Simulation summary

Q: What does r²SCAN give for NdNiC (P42/mmc) (remark: 4f levels left out)?
A: The theoretical band gap is 0.00 eV.

Q: What does r²SCAN give for V2NH (R-3m)?
A: The theoretical band gap is 0.00 eV.

Q: What does r²SCAN give for LaIn3S6 (P21/m)?
A: The theoretical band gap is 1.50 eV.

Q: What does GGA-PBEsol give for MnCoSi2 (P21)?
A: The theoretical band gap is 0.00 eV.

Task: estimate the HSE result for zinc-blende ZnS (F-43m).
Answer: theoretical band gap 3.38 eV
Measurements on it find a band gap of 3.54 eV (β, 300 K).

Task: estimate the HSE result for Bi2O2(SO4) (C2/c).
Answer: theoretical band gap 4.04 eV

Task: estimate the HSE result for Na4ReN3 (Cc).
Answer: theoretical band gap 3.71 eV

Task: estimate the HSE result for SrZn2P2 (P-3m1).
Answer: theoretical band gap 1.47 eV
Experimentally, SrZn2P2 (P-3m1) has a band gap of 1.7 eV (powder, diffuse reflectance).

Task: estimate the HSE result for BaBiF5 (C2/c).
Answer: theoretical band gap 5.90 eV

Q: What does HSE give for BaTe3 (P-421m)?
A: The theoretical band gap is 1.50 eV.

Task: estimate the r²SCAN result for betaII-Li2FeSiO4.
Answer: theoretical band gap 1.21 eV

Task: estimate the HSE result for Zn2As2O7 (C2/m).
Answer: theoretical band gap 4.17 eV

Task: estimate the HSE result for SnGeS4 (I-4).
Answer: theoretical band gap 3.23 eV

Q: What does TASK give for pyrochlore Lu2Sn2O7?
A: The theoretical band gap is 4.44 eV.

Q: What does r2SCAN+rVV10 give for Tl4SeI2 (Cmce)?
A: The theoretical band gap is 1.03 eV.

Q: What does HSE give for HoFeO3 (Pnma) (remark: 4f levels left out)?
A: The theoretical band gap is 3.63 eV.
Measurements on HoFeO3 (Pnma) find a band gap of 2.07 eV (orthorhombic GdFeO3-type perovskite, powder, 300 K, UV-Vis-NIR absorption).

Task: estimate the HSE result for Ca2ZnN2 (I4/mmm).
Answer: theoretical band gap 1.65 eV
In the lab, it shows a band gap of 1.6 eV (crystalline Ca2ZnN2, powder).

Task: estimate the r²SCAN result for SrBiO3 (P21/c).
Answer: theoretical band gap 0.73 eV

Task: estimate the HSE result for Sr(OH)F (P21/m).
Answer: theoretical band gap 6.13 eV

Q: What does r2SCAN+U give for HfTi3O8 (P2/c)?
A: The theoretical band gap is 3.33 eV.

Q: What does r²SCAN give for FePd15Sn4 (P4/mmm)?
A: The theoretical band gap is 0.00 eV.

Q: What does r2SCAN+rVV10 give for Rb2CrF5 (Pnma)?
A: The theoretical band gap is 3.47 eV.

Q: What does HSE give for Hg3CdS4 (I-42m)?
A: The theoretical band gap is 0.82 eV.

Task: estimate the GW (G0W0 from r2SCAN) result for ScGaO3 (P63cm).
Answer: theoretical band gap 5.52 eV

Q: What does HSE give for MnNbOF5·4H2O (P21)?
A: The theoretical band gap is 3.41 eV.

Q: What does HSE give for GaP?
A: The theoretical band gap is 2.25 eV.
In the lab, it shows a band gap of 2.35 eV.

Task: estimate the HSE result for Rb3AlO3 (C2/m).
Answer: theoretical band gap 4.29 eV

Task: estimate the G0W0 with spin-orbit coupling result for Ba4SnS5 (I4).
Answer: theoretical band gap 3.13 eV

Task: estimate the r²SCAN result for SrMn2Sb2 (I4/mmm).
Answer: theoretical band gap 0.40 eV

Task: estimate the HSE result for Na3BeH5 (I4/mcm).
Answer: theoretical band gap 4.94 eV

Task: estimate the HSE result for Sr2Sn (Pnma).
Answer: theoretical band gap 0.58 eV

Task: estimate the an optimally tuned hybrid with spin-orbit coupling result for CdBeS2 (I-42d).
Answer: theoretical band gap 4.15 eV